Simulation summary

Formula, Symmetry, Case, Theory, Result, observed
monoclinic CoFeO₂(OH)₂, "P2₁/c, no. 14", -, r²SCAN+U, Debye average elastic wave velocity (vm) 5.33 km s⁻¹; maximum sound velocity over all directions 8.69 km s⁻¹; min. single-crystal sound speed (all directions) 4.49 km s⁻¹; polycrystalline acoustic impedance 41.0 MRayl; Cahill minimum thermal conductivity κ_min at room temperature 1.76 W/m·K, -
orthorhombic IrBe₂, "Pnma, no. 62", -, PBE, shear modulus of elasticity 116.5 GPa; E 294 GPa, -
LiMg2Mn2Te5, C2, -, r2SCAN, ΔEf -0.77 eV atom⁻¹, -
rhombohedral MnPd(CN)₂, "R-3m, no. 166", -, r2SCAN, maximum magnetic moment on an individual atom 4.05 μB; volume magnetization μ0M 0.00 T; modulus of the electron spin polarization P(EF) 0.0 %; energy by which FM order is favored over the best competing order -57 meV per magnetic atom, -
cubic CsInCl₃, "Fm-3m, no. 225", -, r2SCAN, D_calc 3.52 g/cm³; signed distance to the hull of all other phases (positive above) 14 meV per atom; E_coh per atom 3.12 eV atom⁻¹, -
Cs2NaSbF6, P4/nmm, -, r²SCAN+rVV10, cell volume per atom 19.1 Å3/atom, -
H2O, Cmc21, -, r2SCAN, ΔEf -1.05 eV atom⁻¹, "H2O (ice, P63/mmc): formation enthalpy -292.05 kJ/mol (298 K)"
monoclinic ZnH₄C₄O₄, "C2, no. 5", -, PBE, cell volume per atom 11.4 Å3/atom, "volume 10.35 Å³/atom (293 K, diffraction)"
orthorhombic SrLaCuFeO₅, "Pmmm, no. 47", -, r2SCAN, net magnetic moment μ 0.00 μ_B/atom, -
rhombohedral NiCo₂ReO₆, "R3, no. 146", -, r²SCAN+U, D_calc 7.30 g/cm³; DOS at EF 0.376 per eV per atom, -
NaV2O4, Cmcm, "double counting: following, kelvin: 600", PBEsol+DMFT at 600 K, "magnetic-ion character at the poorer band edge in DMFT, set to 0 if gapless or if a wide band determines the gap 0.0 %", -
beta-TiCl₃, -, -, r²SCAN+U, cell volume per atom 26.6 Å3/atom, volume 24.77 Å³/atom (diffraction)
rhombohedral HgTi₄TaF₄, "R3m, no. 160", compare: mixture, RPBE, RPBE equilibrium volume 19.19 Å3/atom; E_form (GGA-RPBE) -1.689 eV atom⁻¹, -
Lu2Mg2Ni12As3, R-3m, -, r2SCAN, net magnetic moment μ 0.00 μ_B/atom, -
orthorhombic NaCrF₄, "Fdd2, no. 43", -, r²SCAN+U, net magnetic moment μ 0.00 μ_B/atom, -
stannite-type CuMn₂InSe₄, "I-42m, no. 121", -, r2SCAN, cell volume per atom 24.7 Å3/atom, -
rhombohedral Ni₂TeBr₂, "R3m, no. 160", -, r2SCAN, cell volume per atom 23.1 Å3/atom, -
orthorhombic Li₂CoH₇, "Imm2, no. 44", spin-unpolarized, r2SCAN, cell volume per atom 7.0 Å3/atom, -
triclinic FeVMoO₇, "P-1, no. 2", -, r²SCAN+U, D_calc 2.26 g/cm³; signed distance to the hull of all other phases (positive above) 62 meV per atom, -
rhombohedral V₃HC₂O₂, "R-3m, no. 166", -, PBE, cell volume per atom 8.6 Å3/atom, -
monoclinic KTaSe₃, "C2/m, no. 12", spin-unpolarized, r²SCAN+rVV10, K0 32 GPa, -
hexagonal Li₂Pt, "P6/mmm, no. 191", compare: elements, PBEsol, volume calculated with the PBEsol functional 13.15 Å3/atom; PBEsol formation energy -0.484 eV atom⁻¹, volume 13.52 Å³/atom (diffraction)
cinnabar (HgS), "P3₁21, no. 152", -, r²SCAN+rVV10, ΔEf -0.24 eV atom⁻¹, "formation enthalpy -58.2 kJ/mol (298 K, red form)"
tetragonal CaRh₄Be₂Ge₂, "I4/mmm, no. 139", -, r2SCAN, D_calc 7.80 g/cm³; E_coh per atom 5.06 eV atom⁻¹; DOS at EF 0.363 per eV per atom, -